Computed values

YHf2B6 (P6/mmm, No. 191) | WC | cell volume per atom: 10.4 Å³/atom
MoCo8 (I4/mmm, No. 139) | HSE06 | cell volume per atom: 12.3 Å³/atom
TiMoGeC3 (P3m1, No. 156), -0.8% biaxial strain in the (0001) plane | HISS | cell volume per atom: 12.2 Å³/atom
KRhTe2 (P-3m1, No. 164) | r²SCAN | cell volume per atom: 28.3 Å³/atom
ICl3 (P-1, No. 2), at 6 GPa | HSE06+D3 | cell volume per atom: 24.0 Å³/atom [measured: ICl3 (P-1) at ambient pressure: volume = 29.24 Å³/atom (123 K, diffraction)]
Li2YLuS4 (I-4m2, No. 119) | PET-MAD-S 1.6+D3(BJ) (machine-learned potential) | cell volume per atom: 19.6 Å³/atom
YAgAuIn (I-4m2, No. 119) | HISS | cell volume per atom: 20.9 Å³/atom
PtAlGe (F-43m, No. 216) | PBEsol | cell volume per atom: 17.3 Å³/atom
NaCd2InSeS3 (Cm, No. 8) | PBEsol | cell volume per atom: 26.3 Å³/atom
NaInTiF6 (P312, No. 149) | MS-B86bl | cell volume per atom: 18.9 Å³/atom
VRuGe (P-6m2) | SCAN | cell volume per atom: 13.8 Å³/atom
LiCu3TiS4 (P-43m) | r²SCAN | cell volume per atom: 18.2 Å³/atom
V2CrCo6Al3 (Immm, No. 71) | PBEsol | cell volume per atom: 11.4 Å³/atom
TiNi2Cu (I-4m2, No. 119) | SevenNet-l3i5 (machine-learned potential) | cell volume per atom: 12.1 Å³/atom
Bi2STeSe (P2/m) | LDA | cell volume per atom: 28.4 Å³/atom
In2Ga2P3As (Cmm2, No. 35) | GFN1-xTB (tight binding) | cell volume per atom: 24.2 Å³/atom
KLaPbF6 (P3, No. 143) | r2SCANh | cell volume per atom: 15.5 Å³/atom
NbPtMo2Se8 (Pmm2, No. 25) | HSE06+D3(BJ) | cell volume per atom: 19.2 Å³/atom
H (Pa-3), at 1 GPa | r2SCAN+D3(BJ) (remark: doubtful: two programs disagree under rVV10) | cell volume per atom: 8.4 Å³/atom
Cd2HfSnO6 (R3, No. 146) | MACE-MPA-0 (machine-learned potential) | cell volume per atom: 12.9 Å³/atom
La3CuAl3Si2 (P-62m, No. 189) | MS1 | cell volume per atom: 21.8 Å³/atom
Ge2TeS2 (Cc, No. 9) | HSE06 | cell volume per atom: 35.9 Å³/atom
Co2AgGa2 (P-3m1) | PET-OMat-S (machine-learned potential) | cell volume per atom: 14.9 Å³/atom
delta-Pd2Al3 | HSE06 | cell volume per atom: 15.9 Å³/atom
ZrSe2 (R-3m, No. 166), at 1 GPa | r2SCAN+rVV10 | cell volume per atom: 25.6 Å³/atom
LaZrCo2Ge2 (P-3m1, No. 164) | PBEsol | cell volume per atom: 17.8 Å³/atom
CaZrRhAl (F-43m, No. 216) | HSE06 | cell volume per atom: 18.2 Å³/atom
TaNi3 (P6_3/mmc, No. 194) | SevenNet-0 (machine-learned potential) | cell volume per atom: 12.3 Å³/atom [measured: TaNi3 (Pmmn): volume = 12.22 Å³/atom (diffraction)]
BaSn2 (P6_3/mmc, No. 194) | HSE06 | cell volume per atom: 35.9 Å³/atom [measured: BaSn2 (P-3m1): volume = 34.65 Å³/atom (293 K, diffraction)]
TiNiP (P6_3/mmc, No. 194) | PET-OMat-S (machine-learned potential) | cell volume per atom: 13.3 Å³/atom
AlB4P5 (R3m) | HSE06 | cell volume per atom: 13.1 Å³/atom
Ti2ZnSn (C2/m, No. 12) | SG4 | cell volume per atom: 16.7 Å³/atom